Computed values

crystal; symmetry; system; functional; remark; result; observed
V4PtZn; P4/mmm; -; PET-OMat-S (machine-learned potential); -; enthalpy of formation -0.16 eV atom⁻¹; -
Ga6PAs2Sb3; P3m1; in the unit cell of In6PAs2Sb3; HISS+SOC; doubtful: the gap is so narrow that the bands may be crossed or inverted; theoretical smallest valence-to-conduction band gap at the same k-point 0.024 eV; -
W6PtGa; Pm-3; -; DFT (LDA); -; volume 15.0 Å3/atom; -
KNaZn2P2; P4mm; -; DFT-r2SCAN; doubtful; total (electronic + ionic) dielectric constant 14.9; -
Mo2Sn3Pb; Fmm2; -; PBEsol+SOC; doubtful: it includes the strain energy of another functional's geometry; enthalpy of formation 0.07 eV atom⁻¹; -
YScAg4; C2/m; -; DFT-PBEsol; without LO-TO splitting; top zone-centre optical mode 225 1/cm; -
2H-WS2; P63/mmc; -1% [1-100] uniaxial strain; GFN1-xTB (tight binding); doubtful: it relaxed to a cell whose proportions differ from the given one's by over 8%; volume 17.0 Å3/atom; unstrained WS2 (P63/mmc): volume = 17.68 Å³/atom (diffraction)
Ti2Pt2GeSi; R3m; -; revTPSS; -; enthalpy of formation -0.86 eV atom⁻¹; -
Cs2NaGaBr6; Fm-3m; -; DFT-PBEsol; -; "softest optical mode frequency at q = 0 (negative if unstable) 15.41 1/cm; ⟨ε∞⟩ 3.581; zero-frequency electronic refractive index (directional average) 1.892; birefringence Δn (ne − no) 0.000"; -
spinel Si3N4; -; +3.6% shear, axes [001] and [110]; DFT-PBEsol; -; "energy difference ΔE with respect to the unstrained lattice 11.12 meV per atom; shearing stress 11.93 GPa"; -
L12 TaIr3; -; pressurized to 8 GPa; DFT-HSE06; -; theoretical band gap 0.00 eV; -
YTaAs; I4/mmm; (001)-plane biaxial strain: +2.25%, cell clamped out of plane; HSEsol; doubtful: the k-mesh, or the interpolation on it, may be too coarse; N(E) within ~0.2 eV of EF 0.519 states/eV per atom; -